Task: estimate the DFT-PBEsol result for monoclinic Ca2GdYLi4Pb4 [C2/m].
Answer: B_0 38 GPa

Q: What does DFT-r2SCAN give for cubic TiMnRhGe [F-43m]?
A: The B_0 is 223 GPa.

Q: What does DFT-PBEsol give for tetragonal Ta4MnSi [P4/mcc]?
A: The B_0 is 218 GPa.

Q: What does SevenNet-0 (machine-learned potential) give for tetragonal RhNiAl2 [P4/mmm]?
A: The B_0 is 165 GPa.

Q: What does DFT-r2SCAN give for orthorhombic HfNb2WSi2 [Fmm2]?
A: The B_0 is 204 GPa.

Task: estimate the DFT-r2SCAN result for tetragonal Ba2Sr2P2O [I4/mmm].
Answer: B_0 50 GPa

Q: What does SevenNet-0 (machine-learned potential) give for monoclinic WPt3Ni [C2/c]?
A: The B_0 is 242 GPa.

Task: estimate the DFT-r2SCAN result for hexagonal TaB2.
Answer: B_0 316 GPa
As measured, it has a bulk modulus of 336.3 GPa (AlB2-type hexagonal, powder, equation of state from high-pressure X-ray diffraction).

Task: estimate the Stillinger-Weber (force field) result for orthorhombic Hg3S2Se [Cmc2_1].
Answer: B_0 62 GPa

Q: What does PET-OMAD-S (machine-learned potential) give for monoclinic Pd4AuSn [C2/m]?
A: The B_0 is 171 GPa.

Task: estimate the MACE-MPA-0 (machine-learned potential) result for rhombohedral Mg4Au3Bi [R-3m].
Answer: B_0 56 GPa

Task: estimate the SevenNet-0 (machine-learned potential) result for hexagonal ordered Hf0.75Zr0.25N [P6_3/mmc].
Answer: B_0 271 GPa